At the rVV10 level, iron(III) selenite (space group P63/m) shows a mean atomic volume of 14.4 Å³/atom. In experiments on it, the volume is 14.04 Å³/atom (293 K, diffraction).